Computed values

Task: estimate the GGA-PBE result for WS₃ (tungsten trisulphide) (space group Pm3̄m).
Answer: average volume per atom 25.7 Å³/atom

Task: estimate the rev-vdW-DF2 result for Ge₂Mo₃C₃Sn₂ (space group P3m1).
Answer: enthalpy of formation 0.47 eV atom⁻¹

Q: What does BLYP give for Zr10Ge7 (space group P-31m) (on the lattice of Zr10Sn7)?
A: The average DOS within approximately ±0.4 eV of the Fermi level is 0.676 states/eV per atom.

Q: What does PBE+D3(BJ) give for the hafnium zirconium selenide Hf₃Zr₂Se₁₀ (space group P3̄m1) ((0001) plane strained biaxially by -0.5%) (remark: without LO-TO splitting)?
A: The highest-frequency Γ mode without LO–TO splitting is 266 1/cm.

Q: What does mBJ give for the yttrium scandium aluminum nitride YSc₃AlN₅ (space group Imm2) ((010) plane strained biaxially by +2.4%)?
A: The theoretical direct gap Eg,dir is 1.496 eV.

Task: estimate the PET-MAD-S 1.6 (machine-learned potential) result for the Hf-Zr-Al compound Hf₂ZrAl (space group Pmm2) ((010) plane strained biaxially by -1.6%).
Answer: average volume per atom 20.5 Å³/atom

Q: What does PBE0@PBE give for InGa3Al2N6 (space group P3m1) (+0.75% biaxial strain in the (0001) plane)?
A: The theoretical direct gap Eg,dir is 2.856 eV.

Task: estimate the GGA-PBEsol result for NiAs-type chromium monoarsenide.
Answer: average volume per atom 15.3 Å³/atom
Experimentally, CrAs (Pnma) has a volume of 15.57 Å³/atom (diffraction).

Task: estimate the GGA-PBEsol result for CdZn₃SSe₃ (space group R3m).
Answer: theoretical band gap 1.23 eV

Task: estimate the GGA-PBE result for Fe3CoNi2 (space group P4/mmm) (+2% biaxial strain in the (001) plane).
Answer: lattice parameter a 2.568 Å, unit cell dimension c 10.43 Å, ρ 8.303 g/cm³, avg. NN distance rNN 2.510 Å, distance from nickel to the closest atom in its first coordination shell 2.518 Å and maximum distance from Ni to its first-shell neighbors 2.568 Å

Q: What does SCAN give for the Ag-Cu-Co-Sn compound AgCuCoSn (space group F4̄3m) (at a pressure of 10 GPa)?
A: The theoretical band gap is 0.00 eV.

Task: estimate the HSE result for NaCl (table salt) (fixed AgCl cell).
Answer: theoretical direct gap Eg,dir 6.956 eV
As measured, unstrained NaCl (NaCl type, Fm-3m) has a band gap of 8.5 eV.

Task: estimate the SCAN result for the strontium titanium manganese oxide Sr₂TiMnO₆ (space group P4/mmm) ((001) plane strained biaxially by +1.6%) (remark: not the ground state).
Answer: highest spin magnetic moment among all atomic sites 2.634 μ_B

Task: estimate the r²SCANh result for the strontium hafnium zirconium oxide Sr₂HfZrO₆ (space group P4/m) (fixed Sr₂HfTiO₆ cell).
Answer: theoretical band gap 4.98 eV

Q: What does PET-OMat-S (machine-learned potential) give for a 2D sheet of PtSSe (biaxially strained in plane by -2%)?
A: The energy difference ΔE with respect to the unstrained lattice is 9.361 meV/atom and the mean in-plane stress (σxx + σyy)/2 (negative in compression) is -1.976 N/m.

Q: What does vdW-DF-C09 give for LaScB₂O₆ (space group R3̄) (ε_[112̄0] = -0.75%, uniaxial) (remark: doubtful)?
A: The hole conductivity effective mass (directional harmonic mean) is 1.775 m0.

Task: estimate the DFT-LDA result for the silver copper oxide Ag₂CuO₃ (space group C2/c).
Answer: average DOS within approximately ±0.4 eV of the Fermi level 0.494 states/eV per atom

Task: estimate the PET-OMat-S (machine-learned potential) result for the Au-Ni-Sn compound Au₃NiSn₄ (space group P2/m).
Answer: average volume per atom 22.0 Å³/atom

Task: estimate the r²SCAN+D3(BJ) result for fluorite-type lutetium dihydride (space group Fm3̄m) ((110) plane strained biaxially by +1.5%).
Answer: theoretical band gap 0.00 eV
As measured, unstrained LuH2 (Fm-3m) has a band gap of 0 eV (a metal, no gap).

Task: estimate the SevenNet-l3i5 (machine-learned potential) result for Pb2TiZrO6 (space group P4/mmm).
Answer: bulk modulus B 163 GPa
When PbZr0.5Ti0.5O3 (alloy) is measured, the bulk modulus is 76 GPa (ceramic, sample possibly porous).

Task: estimate the GGA-PBEsol result for the cerium yttrium cobalt boride CeYCo₆B₄ (space group P6/mmm).
Answer: enthalpy of formation -0.55 eV atom⁻¹

Task: estimate the DFT-LDA result for the magnesium zinc telluride MgZnTe₂ (space group P3m1).
Answer: hole conductivity effective mass (directional harmonic mean) 0.303 m0

Q: What does PBEsol+D3 give for InAl₃P₂As₂ (space group Pmm2) (ε_[100] = -1.6%, uniaxial)?
A: The hole conductivity effective mass (directional harmonic mean) is 0.247 m0.

Q: What does PET-OMat-S (machine-learned potential) give for δ-AuSn ((101̄0) plane strained biaxially by +3%)?
A: The average volume per atom is 24.4 Å³/atom.
In experiments on unstrained AuSn (P63/mmc), the volume is 22.35 Å³/atom (diffraction).